{"formula": "wurtzite ZnO", "xc": "MACE-MPA-0+D3(BJ) (machine-learned potential)", "bulk modulus B [GPa]": 141, "observed": "bulk modulus 143 GPa (hexagonal, polycrystal, 293 K)"}
{"formula": "Fe2CoNi", "sg": "Pmmm, #47", "case": "-1% [010] uniaxial strain", "xc": "DFT (LDA)", "remark": "doubtful", "strain energy per atom [meV/atom]": 0.594, "uniaxial tensile stress (negative in compression) [GPa]": -2.250}
{"formula": "WAs", "sg": "P63mc, #186", "xc": "DFT-r2SCAN", "average volume per atom [Å3/atom]": 17}
{"formula": "SnPbSTe", "sg": "R3m, #160", "case": "lattice parameters set to HgPbSTe values", "xc": "DFT (LDA)", "DOS within ~0.2 eV of E_F [states/eV per atom]": 0.238, "mean Fermi velocity ⟨v_F⟩ [10⁵ m/s]": 3.348}
{"formula": "PbVO2S", "sg": "P4/mmm", "case": "at 6 GPa", "xc": "DFT-PBE", "average volume per atom [Å3/atom]": 14}
{"formula": "InGa2Al2P5", "sg": "R3m, #160", "xc": "GFN1-xTB (tight binding)", "shear modulus (VRH average) [GPa]": 35.17, "polycrystalline Young's modulus (Hill) [GPa]": 90.47, "elastic tensor component C11 [GPa]": 121.5, "elastic tensor component C12 [GPa]": 46.47, "elastic tensor component C13 [GPa]": 40.38, "elastic tensor component C33 [GPa]": 137.5}
{"formula": "PbZn4S5", "sg": "R3m", "xc": "DFT-PBEsol", "volumetric mass density [g cm⁻³]": 4.862, "average nearest-neighbour interatomic distance [Å]": 2.365, "a [Å]": 3.833, "length of lattice vector c [Å]": 50.66, "mean first-shell distance at the S site [Å]": 2.332}
{"formula": "SnSi3O8", "sg": "C2, #5", "case": "at 9 GPa", "xc": "HSE06@PBE", "theoretical energy gap [eV]": 5.1}
{"formula": "Zn7S4Se3", "sg": "R3m, #160", "xc": "DFT-PBE", "directionally averaged hole effective mass (harmonic mean) [m0]": 0.371}
{"formula": "Ba4Hf3VO12", "sg": "P4/mmm, #123", "xc": "PBE+U", "maximum site-projected spin moment [Bohr magnetons]": 1.000}
{"formula": "cristobalite-like BPO4", "case": "under biaxial strain of +1.5% in the (001) plane", "xc": "DFT-r2SCAN", "average volume per atom [Å3/atom]": 11, "observed": "unstrained BPO4 (I-4): volume 10.38 Å³/atom (diffraction)"}
{"formula": "MoCoNiSi6", "sg": "I4mm", "case": "+3% biaxial strain in the (001) plane, other dimensions held", "xc": "DFT-PBE", "average nearest-neighbour interatomic distance [Å]": 2.382, "shortest Mo–X distance (X in the first shell) [Å]": 2.630, "largest Mo–ligand distance in the first coordination shell [Å]": 2.680}